Calculated properties

With MACE-MPA-0 (machine-learned potential), we obtain for a sheet of CrCl3 (+2% biaxial strain in its plane) a lowest optical phonon frequency at Γ (imaginary shown as negative) of 95.13 1/cm.
Calculations on GaIn₃NAs₃ (Pmm2) with PET-OMAD-S (machine-learned potential) yield a lowest optical phonon frequency at Γ (imaginary shown as negative) of 40.69 1/cm.
With PBE, we obtain for ordered Ge₀.₅Sn₀.₅O₂ (Cmmm) a lowest optical phonon frequency at Γ (imaginary shown as negative) of 119.9 1/cm.
With optB88-vdW, we obtain for La₂PN (P4/mmm) a lowest optical phonon frequency at Γ (imaginary shown as negative) of -199.4 1/cm.
Calculations on CaBa₃P₂O (P4/mmm) with PET-OMat-S (machine-learned potential) yield a lowest optical phonon frequency at Γ (imaginary shown as negative) of -121.6 1/cm.
With PET-OMat-S (machine-learned potential), we obtain for ordered Ge₀.₁₂₅Si₀.₈₇₅ (Pmm2) (at 1 GPa) a lowest optical phonon frequency at Γ (imaginary shown as negative) of 111.5 1/cm.
With r2SCAN, we obtain for a sheet of HfSnSe4 a lowest optical phonon frequency at Γ (imaginary shown as negative) of 36.38 1/cm.
Calculations on Zr3Ta2Si3 (P63/mcm) with MACE-MPA-0 (machine-learned potential) yield a lowest optical phonon frequency at Γ (imaginary shown as negative) of 76.33 1/cm.
Calculations on a 2D form of gallium monophosphide with PW91 yield a lowest optical phonon frequency at Γ (imaginary shown as negative) of -102.8 1/cm.
With SevenNet-l3i5 (machine-learned potential), we obtain for the aluminum tantalum niobium oxide Al₂TaNbO₈ (I4̄) a lowest optical phonon frequency at Γ (imaginary shown as negative) of 152.2 1/cm.
With PBEsol, we obtain for strontium titanium oxide (P4mm) (remark: doubtful) a lowest optical phonon frequency at Γ (imaginary shown as negative) of -28.12 1/cm, a static refractive index n(0) averaged over directions of 2.502 and a double refraction (ne − no) of -0.030. Experimentally, SrTiO3 (Pm-3m) has a refractive index of 2.402 (at 600 nm, minimum deviation in a prism). Experimentally, SrTiO3 (phase not stated) has a size of the birefringence of 0.0024 (single crystal, fully 18O-substituted, approximate low-temperature maximum, under 1.40 kV/cm along [110], rotating analyzer).
With PBEsol, we obtain for Al₄PAs₂Sb (Pmm2) a lowest optical phonon frequency at Γ (imaginary shown as negative) of 64.70 1/cm.
With optB88-vdW, we obtain for rhombohedral molybdenum(IV) sulfide (at 4 GPa) a lowest optical phonon frequency at Γ (imaginary shown as negative) of 283.9 1/cm.
With PET-MAD-S 1.6 (machine-learned potential), we obtain for SnSiC2 (P3m1) a lowest optical phonon frequency at Γ (imaginary shown as negative) of 70.79 1/cm.
Calculations on lithium tetrathiophosphate (I4̄2m) with PBEsol yield a lowest optical phonon frequency at Γ (imaginary shown as negative) of 90.79 1/cm.
Calculations on ordered AlP₀.₅As₀.₅ (P3m1) (+1% biaxial strain in the (0001) plane) with GFN1-xTB (tight binding) yield a lowest optical phonon frequency at Γ (imaginary shown as negative) of 69.01 1/cm.
With PBE+D3(BJ), we obtain for ordered InSe₀.₇₅S₀.₂₅ (Pm) a lowest optical phonon frequency at Γ (imaginary shown as negative) of 39.75 1/cm.
Calculations on CuGeAs (F4̄3m) with LDA yield a lowest optical phonon frequency at Γ (imaginary shown as negative) of 110.8 1/cm.
With PET-OMAD-S (machine-learned potential), we obtain for Mg₂GeSiN₄ (P2₁) a lowest optical phonon frequency at Γ (imaginary shown as negative) of 179.2 1/cm.
Calculations on trigonal tellurium (+2% biaxial strain in the (0001) plane) with PET-MAD-S 1.6+D3(BJ) (machine-learned potential) yield a lowest optical phonon frequency at Γ (imaginary shown as negative) of 87.45 1/cm.
Calculations on tetragonal perovskite potassium metaniobate (+0.8% uniaxial strain along [100]) with PBEsol yield a lowest optical phonon frequency at Γ (imaginary shown as negative) of -175.6 1/cm, an orientationally averaged electronic relative permittivity εr,∞ of 5.870 and a static refractive index n(0) averaged over directions of 2.423. In the lab, unstrained KNbO3 (Amm2) shows an electronic permittivity of 4.69 and a refractive index of 2.3.
Calculations on the titanium tungsten niobium oxide TiW₂NbO₈ (Pmmm) with PBE yield a lowest optical phonon frequency at Γ (imaginary shown as negative) of 32.39 1/cm.
Calculations on a sheet of ZrTe2 (+0.5% uniaxial strain along a shortest lattice vector) with PBE yield a lowest optical phonon frequency at Γ (imaginary shown as negative) of 95.13 1/cm.
Calculations on Ni₂CdSiO₆ (P3̄m1) with PET-OMat-S (machine-learned potential) (remark: doubtful: it relaxed to a cell whose proportions differ from the given one's by over 8%) yield a lowest optical phonon frequency at Γ (imaginary shown as negative) of -312.9 1/cm.